DFT results

Q: What does r²SCAN give for Fe₃RuSi₄ in Im3̄m, no. 229?
A: The volume is 11 Å³/atom.

Task: estimate the HSE06 result for SrTiF₆ in Fm3̄m, no. 225.
Answer: calculated band gap 7.2 eV

Q: What does r²SCAN give for AlGa₃N₂P₂ in P3m1, no. 156 (lattice parameters set to AlGa₃N₂As₂ values) (remark: doubtful: differences from other cells or methods may come from unequal k-meshes, smearings or other settings)?
A: The lowest optical phonon at the zone centre (negative if imaginary) is 80.00 cm⁻¹.

Q: What does vdW-DF3-opt1 give for Sc2Se3 in Pnma (+4.5% biaxial strain in the (001) plane) (remark: doubtful: the gap is so narrow that the bands may be crossed or inverted)?
A: The calculated band gap is 0.1 eV.
Experimentally, unstrained Sc2Se3 (Fddd) has a band gap of 2.13 eV.

Task: estimate the MACE-MPA-0+D3(BJ) (machine-learned potential) result for As₄Se₃ in R3̄m, no. 166.
Answer: lowest optical phonon at the zone centre (negative if imaginary) 50.41 cm⁻¹

Q: What does PBEsol give for FrTl₂NbSe₃S in Cm, no. 8?
A: The longitudinal speed of sound in a polycrystal is 2.133 km/s, the transverse speed of sound in a polycrystal is 1.065 km/s and the elastic Debye temperature is 111.4 K.

Task: estimate the SG4 result for Sn₃GeSi₂ in Imm2, no. 44.
Answer: density of states within about 0.2 eV of the Fermi level 0.062 states/eV per atom

Task: estimate the PET-OMat-S (machine-learned potential) result for Co2AlSi2 in P-3m1 (+1.5% biaxial strain in the (10-10) plane) (remark: without LO-TO splitting).
Answer: highest zone-center phonon frequency 394 cm-1

Q: What does r²SCAN give for ZrV3In2C2 in P3m1?
A: The phonon-limited resistivity at 300 K is 76 μΩ cm.

Q: What does PBEsol give for Ni₈Sn in I4/mmm, no. 139 (+1.5% (001) biaxial strain)?
A: The density of states within about 0.2 eV of the Fermi level is 1.463 states/eV per atom, the spin polarisation near the Fermi level is -53.77 %, the largest spin moment on one atom is 0.394 μB, the energy relative to the unstrained cell is 3.586 meV/atom and the mean in-plane stress, positive in tension is 3.238 GPa.

Q: What does r²SCAN give for VReAs in P4/nmm, no. 129?
A: The volume is 16 Å³/atom.

Task: estimate the r²SCAN result for NaK₃ZrSe₄ in P4̄3m, no. 215 (lattice parameters set to NaAg₃ZrSe₄ values).
Answer: mean distance to the nearest neighbour 2.669 Å and mean distance from the K site to its 4 nearest neighbours 2.697 Å

Task: estimate the PBEsol result for CaSe₃ in Pc, no. 7.
Answer: lowest optical phonon at the zone centre (negative if imaginary) 44.61 cm⁻¹

Task: estimate the rVV10 result for SnGe₂Se₆ in C2/m, no. 12 (lattice parameters set to SnPt₂Se₆ values).
Answer: mean distance to the nearest neighbour 2.661 Å and mean distance from the Ge site to its 6 nearest neighbours 2.660 Å

Task: estimate the PET-MAD-S 1.6 (machine-learned potential) result for K₂NaH₂F in Cm, no. 8.
Answer: volume 18 Å³/atom

Task: estimate the AM05 result for Cu2CrGaO4 in C2/m (remark: doubtful: it includes the strain energy of another functional's geometry).
Answer: formation energy -1.4 eV/atom

Q: What does PBEsol give for ilmenite-type MgSnO₃ (remark: without LO-TO splitting)?
A: The highest zone-center phonon frequency is 615 cm-1.

Task: estimate the PBEsol result for WCo₃Cu₂ in P4/mmm, no. 123.
Answer: volume 12 Å³/atom

Task: estimate the HSEsol+SOC result for AlHf₄N₄ in I4/m, no. 87 (under 8 GPa pressure).
Answer: density of states within about 0.2 eV of the Fermi level 0.338 states/eV per atom

Task: estimate the r²SCAN result for Sn₂Si in P3m1, no. 156.
Answer: density 4.933 g/cm³, mean distance to the nearest neighbour 2.638 Å, lattice constant a 4.378 Å, lattice constant c 10.77 Å and mean distance from the Sn site to its 4 nearest neighbours 2.708 Å

Q: What does LAK give for stannite Ag₂CdSnS₄?
A: The calculated smallest direct gap is 0.950 eV.

Q: What does r²SCAN give for ZrMn₂ in I4/mmm, no. 139 (lattice parameters set to VMn₂ values)?
A: The mean distance to the nearest neighbour is 2.385 Å and the mean distance from the Zr site to its 8 nearest neighbours is 2.515 Å.

Task: estimate the optB86b-vdW result for Ag₂HgSiSe₃Te in Cm, no. 8 (remark: doubtful: it includes the strain energy of another functional's geometry).
Answer: formation energy -0.1 eV/atom

Q: What does HISS give for ZnTiF₆ in Fm3̄m, no. 225?
A: The volume is 15 Å³/atom.

Q: What does r²SCAN give for HgZn₃OTe₃ in R3m, no. 160?
A: The formation energy is -0.4 eV/atom.

Q: What does AM05 give for MgZn₃S₂Se₂ in R3m, no. 160?
A: The formation energy is -0.8 eV/atom.

Task: estimate the GFN1-xTB (tight binding) result for wurtzite GaN.
Answer: volume 13 Å³/atom
As measured, GaN (P63mc) has a volume of 11.52 Å³/atom (diffraction).

Q: What does WC give for Cu₄ZrS₄ in I4̄2m, no. 121?
A: The volume is 18 Å³/atom.

Task: estimate the TASK result for Si₄C₃Ge in P4̄3m, no. 215 (under 4 GPa pressure).
Answer: calculated band gap 0.0 eV

Q: What does PBEsol give for Cu2SnS3 in Cc (+0.5% uniaxial strain along [001])?
A: The energy relative to the unstrained cell is 0.121 meV/atom and the uniaxial stress, positive in tension is 0.397 GPa.

Q: What does PET-OMat-S (machine-learned potential) give for B₂PAs in P4̄m2, no. 115?
A: The volume is 13 Å³/atom.

Task: estimate the r²SCAN result for BaHgAsH in P4/nmm, no. 129 (-0.5% (001) biaxial strain) (remark: without LO-TO splitting).
Answer: highest zone-center phonon frequency 774 cm-1